Simulation summary

- NiHf4P (space group I422): r2SCAN, from the Fermi surface average Drude plasma frequency 2.82 eV
- SnHf2Sc (space group Cmcm): r2SCAN, from the Fermi surface average Drude plasma frequency 2.06 eV
- PdSr2 (space group C2/m): r2SCAN+rVV10, from the Fermi surface average Drude plasma frequency 2.56 eV
- Ga3Mg3Li (space group Cmcm): r2SCAN, from the Fermi surface average Drude plasma frequency 5.50 eV
- SnAsSe3 (space group R3m): r2SCAN+rVV10, from the Fermi surface average Drude plasma frequency 3.06 eV
- AlB2-type MgB2 (space group P6/mmm): r2SCAN+rVV10, from the Fermi surface average Drude plasma frequency 7.15 eV [experiment: plasma energy 6.3 eV (roughly, along c, from the spectral weight below 1.7 eV, at room temperature, by ellipsometry and reflectivity, on a single crystal)]
- PdVTi2 (space group P4/mmm): r2SCAN, from the Fermi surface average Drude plasma frequency 2.93 eV
- Y2S (space group P4/nmm): r2SCAN, from the Fermi surface average Drude plasma frequency 2.46 eV
- Pb3Au (space group I-42m): r2SCAN, from the Fermi surface average Drude plasma frequency 3.88 eV
- Ti4LiN4 (space group I4/m): r2SCAN, from the Fermi surface average Drude plasma frequency 4.45 eV
- TaSi2 (space group I4/mmm): r2SCAN, from the Fermi surface average Drude plasma frequency 5.88 eV [experiment: TaSi2 (P6222): plasma energy 2.6 eV (optical)]
- HgBiCs2I6 (space group Fm-3m): r2SCAN+rVV10, from the Fermi surface average Drude plasma frequency 2.47 eV
- Be3AuIr2 (space group P4/mmm): r2SCAN, from the Fermi surface average Drude plasma frequency 6.68 eV
- Pd3S2 (space group R32): r2SCAN, from the Fermi surface average Drude plasma frequency 3.20 eV
- Al10Re2Th (space group Cmcm): r2SCAN, from the Fermi surface average Drude plasma frequency 2.24 eV
- 2H-NbSe2: r2SCAN, from the Fermi surface average Drude plasma frequency 1.26 eV [experiment: plasma energy 1.21 eV (along c, from the integrated optical conductivity, on a single crystal)]
- Ta3SnS6 (space group P6_3/mcm): r2SCAN, from the Fermi surface average Drude plasma frequency 2.36 eV
- Nb5PbSe8 (space group C2/m): r2SCAN, from the Fermi surface average Drude plasma frequency 1.82 eV
- TaTe3 (space group Cmcm): r2SCAN+rVV10, from the Fermi surface average Drude plasma frequency 3.19 eV
- SnAg4Li4 (space group I4/mmm): r2SCAN+rVV10, from the Fermi surface average Drude plasma frequency 5.66 eV
- Ti2W2C3 (space group R-3m): r2SCAN, from the Fermi surface average Drude plasma frequency 4.79 eV
- Au (space group Fm-3m): r2SCAN, from the Fermi surface average Drude plasma frequency 9.15 eV [experiment: plasma energy 8.7 eV]
- YPd5Al2 (space group I4/mmm): r2SCAN, from the Fermi surface average Drude plasma frequency 4.09 eV
- GaCo5 (space group P-62m): r2SCAN, from the Fermi surface average Drude plasma frequency 5.55 eV